Computed values

When SrFeAl2 (space group P21/m) is calculated with r2SCAN+rVV10, the electronic DOS in a window of about ±0.4 eV centered on the Fermi energy is 0.710 states/eV per atom and the maximum site-projected spin moment is 2.467 μB.

When W5MoN6 (space group P3m1) (+2% isotropic strain within the (0001) plane) is calculated with optB88-vdW, the electronic DOS in a window of about ±0.4 eV centered on the Fermi energy is 0.725 states/eV per atom, the elastic strain energy is 11.51 meV atom⁻¹ and the average in-plane stress (tensile positive) is 7.608 GPa.

We ran HSEsol on ZrTiN2 (space group C2) (-4.5% isotropic strain within the (010) plane) and found that its electronic DOS in a window of about ±0.4 eV centered on the Fermi energy is 0.287 states/eV per atom.

When Ti4CoNiAl5 (space group Pm) (-2% isotropic strain within the (010) plane) is calculated with r2SCAN, the electronic DOS in a window of about ±0.4 eV centered on the Fermi energy is 0.537 states/eV per atom and the average in-plane stress (tensile positive) is -5.326 GPa.

When Ir4CuNi3 (space group Amm2) is calculated with r2SCAN, the electronic DOS in a window of about ±0.4 eV centered on the Fermi energy is 1.235 states/eV per atom and the ΔE relative to the Fmm2 configuration is -1.078 meV atom⁻¹.

We ran PBEsol on TaTiW2 (space group Pm-3m) and found that its electronic DOS in a window of about ±0.4 eV centered on the Fermi energy is 1.141 states/eV per atom and its ΔE relative to the Fm-3m configuration is 10.13 meV atom⁻¹.

We ran PBEsol on Mg2ScPd9 (space group R-3m) and found that its electronic DOS in a window of about ±0.4 eV centered on the Fermi energy is 0.654 states/eV per atom.

We ran optB88-vdW on Mg2Sc2Pd3Pt9 (space group Cm) (Cm order with 42% unlike pairs) and found that its electronic DOS in a window of about ±0.4 eV centered on the Fermi energy is 0.776 states/eV per atom.

When MnFeIr2Co2In2 (space group I222) is calculated with PBEsol, the electronic DOS in a window of about ±0.4 eV centered on the Fermi energy is 0.620 states/eV per atom, the spin polarisation near the Fermi level is 2.11 %, the maximum site-projected spin moment is 3.106 μB and the energy measured from that of the P-4m2 ordering with an unlike-pair fraction of 100% is 19.94 meV atom⁻¹.

When MoW3Te8 (space group Pm) is calculated with r2SCAN+D3(BJ), the electronic DOS in a window of about ±0.4 eV centered on the Fermi energy is 0.236 states/eV per atom.

We ran LDA on Fe2O3 (space group Ia-3) and found that its electronic DOS in a window of about ±0.4 eV centered on the Fermi energy is 1.054 states/eV per atom, its spin polarisation near the Fermi level is -54.96 % and its maximum site-projected spin moment is 2.556 μB. In the lab, it shows an ordered moment of 3.65 μB (for Fe, 10 K, neutron powder diffraction).

When Ca5Pt2Sn (space group I4/mcm) (in the unit cell of Sr5Pt2Sn) is calculated with WC, the electronic DOS in a window of about ±0.4 eV centered on the Fermi energy is 0.493 states/eV per atom.

We ran HSE06+D3(BJ) on C12H16Cl2AuN4O2 (space group P-1) (-0.8% biaxial strain in the (001) plane) (remark: doubtful: the average over energy may be far from the value at the Fermi level itself, and can even change the other way) and found that its electronic DOS in a window of about ±0.4 eV centered on the Fermi energy is 0.066 states/eV per atom.

When Mn8Co10NiPd (space group I4/mmm) (+2.4% isotropic strain within the (001) plane) is calculated with r2SCAN, the electronic DOS in a window of about ±0.4 eV centered on the Fermi energy is 0.896 states/eV per atom, the spin polarisation near the Fermi level is 18.67 % and the maximum site-projected spin moment is 3.026 μB.

We ran WC on Sc2CrAuC (space group Cmmm) (uud spin arrangement) and found that its electronic DOS in a window of about ±0.4 eV centered on the Fermi energy is 0.704 states/eV per atom, its spin polarisation near the Fermi level is -2.78 % and its maximum site-projected spin moment is 1.429 μB.

When Y6AgIn5 (space group Cmmm) ([001] axis strained uniaxially by +1.6%) is calculated with r2SCAN, the electronic DOS in a window of about ±0.4 eV centered on the Fermi energy is 0.577 states/eV per atom.